{"compound": "orthorhombic ordered Ge0.5Si0.5O2", "space_group": "Cmmm, No. 65", "system": "+2% isotropic strain within the (001) plane", "method": "HSE06+BSE", "refractive index at 589 nm including excitonic effects": 1.966}
{"compound": "orthorhombic GaAl2N3", "space_group": "Immm, No. 71", "system": "at p = 6 GPa", "method": "HSE06+BSE", "refractive index at 589 nm including excitonic effects": 2.412, "measured": "GaAl2N3 (alloy, P63mc): refractive index = 2.174 (film, in the basal plane, prism coupling at 632.8 nm)"}
{"compound": "TiO2", "space_group": "Pnma", "method": "HSE06+BSE", "refractive index at 589 nm including excitonic effects": 2.722, "measured": "TiO2 (phase not stated): refractive index = 2.555 (single crystal, at 690.7 nm, 298 K)"}
{"compound": "monoclinic Na2Ge2O5", "space_group": "C2/m, No. 12", "method": "HSE06+BSE", "refractive index at 589 nm including excitonic effects": 1.841}